Formula  Symmetry  Case  Method  Remark  Result  experimental value
monoclinic HfSnS4  P21  -  GGA-PBE  -  theoretical widest gap in the density of states around E_F 0.876 eV; theoretical E_LUMO − E_HOMO 0.876 eV  -
NaMnO2  P2/c  -  HSE  -  theoretical widest gap in the density of states around E_F 3.598 eV; theoretical E_LUMO − E_HOMO 3.598 eV; largest local spin magnetic moment μ_spin 3.302 Bohr magnetons  NaMnO2 (C2/m): ordered moment 2.92 μB (for Mn)
monoclinic ScInSi2O7  C2  -  PBE0  -  theoretical widest gap in the density of states around E_F 6.240 eV; theoretical E_LUMO − E_HOMO 6.240 eV  -
rhombohedral AgCrS2 (silver chromium disulfide)  R3m  -  GGA-PBEsol  -  theoretical widest gap in the density of states around E_F 0.560 eV; theoretical E_LUMO − E_HOMO 0.560 eV  -
monoclinic ordered Mg0.2Zn0.8Te  Cm  neutral Zn vacancy (V(Zn)) (site 3 of 4), 30-atom cell  GGA-PBEsol  doubtful  theoretical widest gap in the density of states around E_F 1.080 eV  -
GeC3O8  C2  N substituting for O (site 4 of 4), 12.5% N  HSE06@PBE  -  theoretical widest gap in the density of states around E_F 2.682 eV; theoretical E_LUMO − E_HOMO 2.608 eV; cell spin magnetic moment 1 Bohr magnetons; largest local spin magnetic moment μ_spin 0.304 Bohr magnetons  -
beta-aluminum fluoride  -  Cd atom occupying an Al lattice site (Cd(Al)) (site 1 of 2), 1 in 6  PBEsol+D3(BJ)  -  theoretical widest gap in the density of states around E_F 6.535 eV; theoretical E_LUMO − E_HOMO 0.000 eV  undoped AlF3 (R-3c): band gap 11.0 eV (approximate value)
trigonal ordered GaSe0.75S0.25  P3m1  neutral S on the Se site (S(Se)) (site 2 of 3), 32-atom cell  HSE06@PBE  -  theoretical widest gap in the density of states around E_F 1.687 eV; theoretical E_LUMO − E_HOMO 1.687 eV  -
rhombohedral Mg2TiGeO6  R3  neutral Mg on the Ti site (Mg(Ti)), 40-atom cell  GGA-PBE  -  theoretical widest gap in the density of states around E_F 3.226 eV; theoretical E_LUMO − E_HOMO 0.000 eV  -
orthorhombic silicon diselenide  -  Al atom occupying a Si lattice site (Al(Si)), under +1% of biaxial strain in the (100) plane, 25% Al  MS2  -  theoretical widest gap in the density of states around E_F 1.920 eV; theoretical E_LUMO − E_HOMO 0.000 eV  undoped SiSe2 (phase not stated): band gap 2.4 eV
beta-K2Hg3Ge2S8  -  -  PBEsol+D3(BJ)  -  theoretical widest gap in the density of states around E_F 1.453 eV; theoretical E_LUMO − E_HOMO 1.453 eV  band gap 2.7 eV
hexagonal ordered InSe0.5S0.5  P-6m2  -  PBE+D3(BJ)  -  theoretical widest gap in the density of states around E_F 0.451 eV; theoretical E_LUMO − E_HOMO 0.451 eV  -
orthorhombic InGaAlP3  Imm2  neutral P vacancy (V(P)) (next to 2 Al and 2 Ga), 30-atom cell  r²SCAN  -  theoretical widest gap in the density of states around E_F 0.997 eV; theoretical E_LUMO − E_HOMO 0.000 eV  -
trigonal In3GaSe2S2  P3m1  neutral Se vacancy (V(Se)) (site 2 of 2), 32-atom cell  PBE+D3(BJ)  -  theoretical widest gap in the density of states around E_F 0.527 eV; theoretical E_LUMO − E_HOMO 0.527 eV  -
CdZnTe2  P-4m2  In substituting for Zn, under -2% of biaxial strain in the (001) plane, 12.5% In  PBEsol+D3  -  theoretical widest gap in the density of states around E_F 0.443 eV; theoretical E_LUMO − E_HOMO 0.000 eV  -
rhombohedral ordered Ge1.5Si1.5N4  R3  S atom occupying a N lattice site (S(N)) (next to 3 Ge), 1 in 16  PBE+D3  -  theoretical widest gap in the density of states around E_F 1.986 eV; theoretical E_LUMO − E_HOMO 0.000 eV  -
tetragonal BeZn3O4  I-42m  neutral O vacancy (V(O)), 32-atom cell  GGA-PBE  -  theoretical widest gap in the density of states around E_F 1.828 eV; theoretical E_LUMO − E_HOMO 1.828 eV  -
hexagonal MoSeTe  P-6m2  neutral Se vacancy (V(Se)), 24-atom cell  HSE  -  theoretical widest gap in the density of states around E_F 0.362 eV; theoretical E_LUMO − E_HOMO 0.362 eV  -
Y3ScO6  R3  -  r²SCAN  -  theoretical widest gap in the density of states around E_F 5.150 eV; theoretical E_LUMO − E_HOMO 5.150 eV  -
Ge2Si  I-4m2  Bi substituting for Ge (next to 4 Ge), 1 in 20  r²SCAN  -  theoretical widest gap in the density of states around E_F 0.655 eV; theoretical E_LUMO − E_HOMO 0.000 eV  -
hexagonal AlSnN2H  P-6m2  neutral Al on the Sn site (Al(Sn)), 30-atom cell  GGA-PBEsol  -  theoretical widest gap in the density of states around E_F 0.211 eV; theoretical E_LUMO − E_HOMO 0.000 eV  -
cubic ordered Hf0.75Ti0.25O2  P-43m  -  HSE  -  theoretical widest gap in the density of states around E_F 5.118 eV; theoretical E_LUMO − E_HOMO 5.118 eV  -
CsNaH2O2  Pm  neutral Na vacancy, 48-atom cell  GGA-PBEsol  -  theoretical widest gap in the density of states around E_F 2.693 eV; theoretical E_LUMO − E_HOMO 0.000 eV  -
orthorhombic Mg3PAs  Pmm2  -  HSE06@PBE  -  theoretical widest gap in the density of states around E_F 1.914 eV; theoretical E_LUMO − E_HOMO 1.914 eV  -
K2GeAs2  Ibam  neutral Ge vacancy, 30-atom cell  r²SCAN  -  theoretical widest gap in the density of states around E_F 0.424 eV; theoretical E_LUMO − E_HOMO 0.000 eV  -
t-lanthanum niobate  -  -  HSEsol  -  theoretical widest gap in the density of states around E_F 5.634 eV; theoretical E_LUMO − E_HOMO 5.634 eV  LaNbO4 (C2/c): optical gap 4.35 eV (from a fit that allows for excitons, at an unstated temperature, by diffuse reflectance, on a powder)
WS2 (tungsten disulfide)  -  sheet, under -2% of biaxial strain in its plane  RPBE  -  theoretical widest gap in the density of states around E_F 1.912 eV; theoretical E_LUMO − E_HOMO 1.912 eV  -
tetragonal CaCrF4  I4/mcm  -  DFT-LDA  -  theoretical widest gap in the density of states around E_F 1.399 eV; theoretical E_LUMO − E_HOMO 1.399 eV  -
YSc2N3  C2/m  neutral N vacancy (site 3 of 4), 24-atom cell  GGA-PBEsol  -  theoretical widest gap in the density of states around E_F 0.213 eV; theoretical E_LUMO − E_HOMO 0.000 eV  -
2H-molybdenum diselenide  P63/mmc  Nb atom occupying a Mo lattice site (Nb(Mo)), under +3.6% of biaxial strain in the (0001) plane, 1 in 8  HSE  -  theoretical widest gap in the density of states around E_F 0.719 eV; theoretical E_LUMO − E_HOMO 0.000 eV  undoped MoSe2 (2H, P63/mmc): band gap 1.1 eV (bulk, indirect)
Hf2ZrSnO8  Pmmm  neutral Hf vacancy (site 2 of 2), 24-atom cell  GGA-PBEsol  -  theoretical widest gap in the density of states around E_F 1.964 eV; theoretical E_LUMO − E_HOMO 0.000 eV  -
orthorhombic YAl7N8  Cmmm  -  HSE  -  theoretical widest gap in the density of states around E_F 4.505 eV; theoretical E_LUMO − E_HOMO 4.505 eV  -